PBEsol predicts that cubic CsSnBr3 [Pm-3m, cubic] has a K_0 of 23 GPa.
PBEsol predicts that Ga2InP2As [P3m1, trigonal] (P = 6 GPa) has an average volume per atom of 21 A^3/atom.
LAK gives Pb2SnTiO6 [P4mm, tetragonal] a calculated E_g of 2.9 eV.
r2SCAN gives ZrHfC2 [R-3m, rhombohedral] a min. optical phonon freq. at Γ (imag. as negative) of 156.7 1/cm.
PET-OMAD-S (machine-learned potential) predicts that ScInN2 [C2/m] (-1.6% biaxial strain in the (001) plane) has a strain-induced change in total energy of 7.541 meV/atom and a mean biaxial stress (tension positive) of -6.477 GPa.
PBE+U gives Ca4Co6O13 [Fmm2, orthorhombic] an average volume per atom of 16 A^3/atom.
PBEsol gives WGe2SiO8 [Cmm2] an average volume per atom of 10 A^3/atom.
PBEsol gives TiZr2TaSe8 [C2/m, monoclinic] (+0.75% equibiaxial strain in (100)) (remark: doubtful: the average over energy may be far from the value at the Fermi level itself, and can even change the other way) a DOS within ~0.4 eV of E_F of 0.360 states/eV per atom.
PET-OMAD-S (machine-learned potential) predicts that Li4Au2SnPb [R3m, rhombohedral] has an average volume per atom of 17 A^3/atom.
PBE+D3(BJ) predicts that TiSn2S3Se3 [P3m1] has a calculated E_g of 0.2 eV.
GW (G0W0@PBEsol) gives Tl3SbTe3 [R3m, rhombohedral] (sheared by +6.75% between the [0001] and [11-20] axes) a calculated minimum vertical band gap of 0.437 eV.
PBEsol gives LiFeN [P6_3mc, hexagonal] (uniaxial ε_[0001] = +1.5%, ε_⊥ = 0) (remark: doubtful: the gap is so narrow that the bands may be crossed or inverted) a calculated E_g of 0.1 eV.
r2SCAN predicts that Cd4P6ICl [C2, monoclinic] (-1.6% equibiaxial strain in (010)) has an average volume per atom of 23 A^3/atom.
HSE06@PBE gives MgGeO2 [C2/m, monoclinic] (P = 10 GPa) a calculated minimum vertical band gap of 3.874 eV.
PBEsol gives LaYAl2O6 [P4/mmm, tetragonal] (-1.6% strain applied along the [001] axis) an average volume per atom of 10 A^3/atom.
PBEsol predicts that TlGaBi2 [P4/mmm, tetragonal] has a ρ of 10.39 g cm⁻³, an average nearest-neighbor distance of 3.332 Å, a lattice parameter a of 4.712 Å, a c of 4.980 Å and a mean distance between the gallium site and the 12 closest atoms of 3.396 Å.
PBE0 predicts that Sc2TaNbO8 [I-4, tetragonal] has a calculated E_g of 5.8 eV.
PBEsol predicts that Fe2PdNi [P4/mmm, tetragonal] (-1.5% equibiaxial strain in (001)) has a strain perpendicular to the (001) plane of 1.462 %.
LDA predicts that hexagonal Laves phase ScFe2 (-3% equibiaxial strain in (10-10)) has a magnetic moment per atom of 0.8 μ_B/atom. As measured, unstrained ScFe2 (P63/mmc) has a net moment of 0.967 μB/atom (at 4.2 K, by magnetometry).
PBEsol predicts that PtIn2 [Fm-3m, cubic] has an elastic stiffness c44 of 32.64 GPa.
LDA gives Zn5S3Te2 [R3m, rhombohedral] an average volume per atom of 22 A^3/atom.
PBEsol predicts that Pb5Sb [R32, rhombohedral] (using the Hg5Sb cell parameters) has an average nearest-neighbor distance of 3.166 Å and a mean distance between the lead site and the 12 closest atoms of 3.244 Å.
PBE+U predicts that Y3Mn2Sb3O14 [R-3m, rhombohedral] has a maximum spin magnetic moment on a single atom of 4.640 μ_B.
PET-OMAD-S (machine-learned potential) gives Sc2TaBiN4 [P-6m2, hexagonal] (uniaxial ε_[1-100] = +3%, ε_⊥ = 0) a strain-induced change in total energy of 12.68 meV/atom and an axial stress under uniaxial loading (tensile positive) of 10.71 GPa.